Computed values

Calculations on Hf2TiO6 (space group P-3m1) with PBEsol yield a lattice constant a of 3.516 Å, a lattice constant c of 8.478 Å, a density of 9.164 g/cm³ and a mean distance to the nearest neighbour of 2.104 Å.
With PBE, we obtain for Na2CuO2 (space group Immm) a density of states within about 0.2 eV of the Fermi level of 0.141 states/eV per atom, a spin polarisation near the Fermi level of -1.06 % and a largest spin moment on one atom of 0.512 μB.
Calculations on Ge2SSe (space group Pmn2_1) with r²SCAN (remark: doubtful: it includes the strain energy of another functional's geometry) yield a formation energy of -0.21 eV/atom.
Calculations on GeSi2N4 (space group P2_1/m) with HSE06@PBE yield a computed smallest direct gap of 5.133 eV.
With PET-OMat-S (machine-learned potential), we obtain for CsKPdBr4 (space group Pmmm) a volume of 40.6 Å³/atom.
With HSE06@PBE, we obtain for HfSnO4 (space group R-3m) (at 8 GPa) a computed smallest direct gap of 4.640 eV.
Calculations on Ga2AsCl (space group Pmn2_1) with PBEsol yield a lattice constant a of 3.964 Å, a lattice constant b of 8.435 Å, a lattice constant c of 5.019 Å, a density of 4.943 g/cm³, a mean distance to the nearest neighbour of 2.421 Å and a shortest distance from Ga to its first shell of neighbours of 2.378 Å.
With rev-vdW-DF2, we obtain for YbGePCl (space group R3m) a mean electron effective mass of 0.39 m_e.
With PBE, we obtain for InGa2AlO6 (space group Cm) (at a pressure of 3 GPa) a mean electron effective mass of 0.24 m_e.
When PdSi (Pnma) is measured, the volume is 14.65 Å³/atom (diffraction). With PBE, we obtain for MnP-type PdSi (space group Pnma) a volume of 15.0 Å³/atom.
With PBEsol, we obtain for MgCd2ZnO4 (space group Cm) a shortest distance from Mg to its first shell of neighbours of 1.948 Å and a longest distance from Mg to its first shell of neighbours of 2.042 Å.
Calculations on CdCu2O3 (space group P3m1) (+1.6% equibiaxial strain in (0001)) with PBEsol yield a volume of 12.8 Å³/atom.
With PBE, we obtain for FeWSn2 (space group P2_1) (+0.8% equibiaxial strain in (010)) a net magnetic moment of 0.52 μB/atom.
Calculations on Co5Pd3 (space group C2/m) with PBEsol yield a shortest distance from Pd to its first shell of neighbours of 2.510 Å and a longest distance from Pd to its first shell of neighbours of 2.667 Å.
Calculations on TaAl (space group Cmmm) with r²SCAN yield a density of states within about 0.2 eV of the Fermi level of 0.406 states/eV per atom.
Calculations on Li2TaNbO6 (space group R3) (shear strain of +4.5% between the [1-100] and [11-20] directions) with PBEsol yield a computed smallest direct gap of 3.421 eV.